DFT results

With WC, we obtain for the point defect P_Ga⁰ in GaAl₂As₂P in #156 (vs. pure elements, 24 atoms/cell) (remark: doubtful: it includes the strain energy of another functional's geometry) a defect formation energy of 2.22 eV.
Calculations on Al₂NAs in #115 with revPBE+D3(BJ) yield a V/N of 15.2 Å³/atom.
When Ag (Fm-3m) is measured, the mean surface energy is 1.14 J/m² (crystal-vapour). With EAM (force field), we obtain for a (0001)-oriented surface of hcp elemental silver (7.0 Å thick layer) a surface energy per unit area of 0.85 J/m^2.
In the lab, Ta (Im-3m) shows a bulk modulus of 196 GPa (single crystal, 298 K, ultrasonic pulse superposition). Calculations on Ta in Im-3m with rev-vdW-DF2 yield a B0 of 198 GPa.
Calculations on a (010)-oriented surface of GaAl₂As₃ in #44 (6.0 Å thick layer) with PBE yield an ionization energy of 5.14 eV.
With SCAN, we obtain for Cs₄Bi₃Cl₃ in #8 (remark: doubtful: it includes the strain energy of another functional's geometry) a formation energy of -1.17 eV/atom.
Experiment gives GaP (F-43m) a volume of 20.24 Å³/atom (diffraction). With LDA, we obtain for gallium(III) phosphide (GaP) a V/N of 19.7 Å³/atom.
With LDA, we obtain for an isolated sheet of HfPtS₂Se₂ in #6 (number of layers: 1) (remark: doubtful) an electron affinity (EA) of 5.42 eV.
With r2SCAN+D3(BJ), we obtain for a (110)-oriented surface of zincblende mercuric selenide in #216 (13.1 Å thick layer) an electron affinity (EA) of 5.00 eV.
With PW91, we obtain for Be2Li in Fd-3m a DOS within ~0.4 eV of EF of 0.248 states/eV per atom.
With PET-MAD-S 1.6 (machine-learned potential), we obtain for Nb2WRuN3 in Imm2 a lowest Γ-point phonon frequency excluding acoustic modes (imaginary reported as negative) of -71.66 cm⁻¹.
With PBE+D3(BJ), we obtain for the point defect As_Se in SnSSe in #186 (at a (0001) biaxial strain of +0.75% (ordered structure's axes), site fraction 1/8) (remark: doubtful: the moment doesn't fit the electron count, so bands are partly filled on this k-mesh) a total spin moment per cell of 0.778 Bohr magnetons and a maximum local spin moment of 0.173 Bohr magnetons.
Calculations on a (110)-oriented surface of cubic potassium tetrahydroborate in #216 (4.7 Å thick layer) with r2SCAN yield an electron affinity (EA) of 0.78 eV.
Calculations on the point defect Vac_Sr⁰ in Sr₂ZrRuO₆ in #87 (periodic cell with 30 atoms) with r2SCAN yield a DOS within ~0.4 eV of EF of 0.125 states/eV per atom, a spin polarization near EF of -96.06 %, a total spin moment per cell of 8 Bohr magnetons and a maximum local spin moment of 1.417 Bohr magnetons.
As measured, Al0.5In0.5N (alloy, wurtzite, P63mc) has an optical gap of 2.56 eV (film, sputtered on sapphire, degenerate n-type 10^20-10^21 cm-3, Burstein-Moss shifted). Calculations on a (100)-oriented surface of InAlN₂ in #31 (9.9 Å thick layer) with HSE06@PBE yield a computed Eg of 2.42 eV.
With PBE, we obtain for InScN₂ in #59 a V/N of 12.4 Å³/atom.
With HSE06, we obtain for VBGe2 in P3m1 a computed Eg of 0.00 eV.
With PBEsol, we obtain for ThSc3As4 in Pm-3m a B0 of 94 GPa.
With LDA, we obtain for a (112̄0)-oriented surface of MgTiB₄ in #191 (9.0 Å thick layer) a mean distance to the closest neighbouring atom of 1.908 Å, a film thickness measured between the outermost atomic centers of 7.933 Å and a smallest interatomic separation of 1.587 Å.
With r2SCAN, we obtain for a (110)-oriented surface of germanium(IV) selenide (GeSe₂) in #205 (9.6 Å thick layer) (remark: doubtful: it includes the strain energy of another functional's geometry) a surface energy per unit area of 0.11 J/m^2.
With PBE+D3(BJ), we obtain for the point defect Se_S⁰ (site 3 of 4) in HfSSe in #6 (vs. pure elements, 24 atoms/cell) (remark: doubtful) a defect formation energy of 0.57 eV.
Calculations on the point defect In_Sn in SnPtSe₄ in #10 (substitution level 1/4) with SevenNet-l3i5 (machine-learned potential) (remark: doubtful: it includes the strain energy of another functional's geometry) yield an energy of substitution of 0.03 eV.
With WC, we obtain for a (0001) film of Rb3Bi (about 12 Å thick) an ionization energy of 2.16 eV.
Calculations on a neutral Mn-on-Ni antisite in Ni4Mn3Al in Im-3m (32-atom cell, from the pure elements) with PBEsol (remark: doubtful) yield a defect formation energy of 0.52 eV.
Calculations on Pb₄Te₃S in #221 with r2SCAN yield a formation energy of -0.50 eV/atom.
With r2SCAN, we obtain for the point defect P_Ge (site 1 of 5) in Sn₂Ge₅Si in #156 (doped with 20% phosphorus) a DOS within ~0.4 eV of EF of 0.332 states/eV per atom.
With r2SCAN, we obtain for Sc2AlGaN4 in Cm an effective mass of electrons of 0.44 m_e.
With RPBE, we obtain for a (110)-oriented surface of TiTaSi₄ in #22 (8.3 Å thick layer) a DOS within ~0.2 eV of EF of 0.536 states/eV per atom.
With GFN1-xTB (tight binding), we obtain for GeSi₃ in #25 (+1% in-plane biaxial strain, (100)-oriented (pseudocubic {110})) a computed energy gap between occupied and unoccupied states of 0.024 eV.
With LDA, we obtain for a (100)-oriented surface of TaSiAs in #129 (3.5 Å thick layer) (remark: doubtful: it includes the strain energy of another functional's geometry) a surface energy per unit area of 1.86 J/m^2.
Calculations on a (010)-oriented surface of CoNiGeSi in #31 (10.5 Å thick layer) with PBEsol yield a mean distance to the closest neighbouring atom of 2.294 Å, a film thickness measured between the outermost atomic centers of 9.756 Å and a smallest interatomic separation of 2.249 Å.
With PBE, we obtain for the (100) surface of GaAl4Sb5 in Imm2 (8.7 Å film) an ionization energy of 4.74 eV.